Simulation summary

Formula; Symmetry; Case; Theory; Remark; Result; experiment
zircon-type YVO4; -; -; HSE; without LO-TO splitting; maximum zone-center phonon frequency (no LO-TO splitting) 938 1/cm; highest zone-centre phonon 891.1 cm⁻¹ (Raman)
Zr5Hg2In; I4/mmm; (100) surface; r²SCAN; -; workfunction 3.83 eV; -
zirconium nitride (Zr8N5); P-4m2; (101) facet; r²SCAN; -; surface energy 2.21 J m-2; -
L10 FePt; P4/mmm; transition: Curie; r2SCAN linear response; -; "Curie temperature TC in the mean-field approximation (linear-response method) 1145 K; linear-response Curie–Weiss temperature ΘCW 1145 K; magnon bandwidth from linear-response theory 339 meV"; -
Ni2V4O9; Cc; -; r²SCAN; -; calculated bandgap energy 0.00 eV; -
Er-Mg-Ru compound Er2Mg3Ru; P4/mmm; -; r2SCAN+rVV10; -; "elastic shear modulus 34 GPa; Young's modulus 86 GPa"; -
delta-Ni2Si; -; spin polarisation off; r²SCAN; -; calculated bandgap energy 0.00 eV; Ni2Si (Pnma): band gap 0 eV (metallic, no gap)
barium platinum germanide (BaPt5Ge12); C2/m; -; r²SCAN; -; "crystal density 9.60 g/cc; energy relative to the most stable decomposition products 21 meV per atom; cohesive energy (E_coh) 4.67 eV atom⁻¹; electronic DOS g(EF) 0.26 per eV per atom"; -
gold indium selenide (AuIn5Se8); Cmm2; spin polarisation off; r2SCAN+rVV10; -; "crystal density 5.95 g/cc; cohesive energy (E_coh) 3.35 eV atom⁻¹"; -
Al32Sb16P15N; I-4; -; a fit to the RPA's screening (on r2SCAN's bands); -; screening wave vector 1.17 Å⁻¹; -
tin telluride (Sn2Te3); R-3m; -; r2SCAN+rVV10; -; "elastic shear modulus 8 GPa; Young's modulus 23 GPa"; -
praseodymium neodymium silicide (Pr2NdSi2); P4/mbm; -; r²SCAN; "4f moments left out; the magnetic order is undecided"; "highest magnetic moment on any atom 0.13 μB; magnetization 0.06 T; abs(P(EF)) 31 %"; -
Pr-Cu-Al compound Pr2Cu5Al5; Pmmm; -; r²SCAN; 4f moments left out; net magnetic moment μ 0.00 μB per atom; -
Li4Rh8SbTe3; Pm-3m; -; r2SCAN+rVV10; -; cell volume per atom 14.5 Å^3/atom; -
zinc-blende GaSb; F-43m; -; HSE; -; cell volume per atom 28.9 Å^3/atom; -
orthorhombic CaGeO3 perovskite (111); -; -; r²SCAN; -; surface energy 1.19 J m-2; -
Ca2Ti3O8; C2/m; -; r²SCAN; -; "elastic shear modulus 58 GPa; Young's modulus 153 GPa"; -
titanium nitride (Ti4N); Cmmm; (201) facet; PET-MAD, on structures that it relaxed and DFT didn't; on (201), next to Ti; MLIP energy of adjacent coadsorbed H2O fragments (MLIP-relaxed structures) -4.48 eV; -
MgTeO3; Pnma; -; r2SCAN+U; -; bulk elastic modulus 94 GPa; -
Co23B6; Fm-3m; -; r²SCAN; -; "highest magnetic moment on any atom 2.23 μB; magnetization 1.44 T; abs(P(EF)) 54 %; lowest energy among non-FM spin configurations, referenced to FM 23 meV per magnetic atom"; -
monoclinic ZnMoO4; -; -; r2SCAN+rVV10; -; "elastic shear modulus 45 GPa; Young's modulus 123 GPa"; -
orthorhombic MnNiGe; -; neutral vacant manganese site (VMn); r²SCAN; -; ΔM_tot per vacancy -2.51 μB; -
SbO(AsO4); P212121; -; r²SCAN; -; E_f -1.37 eV atom⁻¹; -
barium indium phosphide (BaIn2P2); P21/m; (001) facet; the study of adsorption in HSE06+D4 (starting from r2SCAN+rVV10's structures); -; CO adsorption energy (HSE06+D4) -0.30 eV; -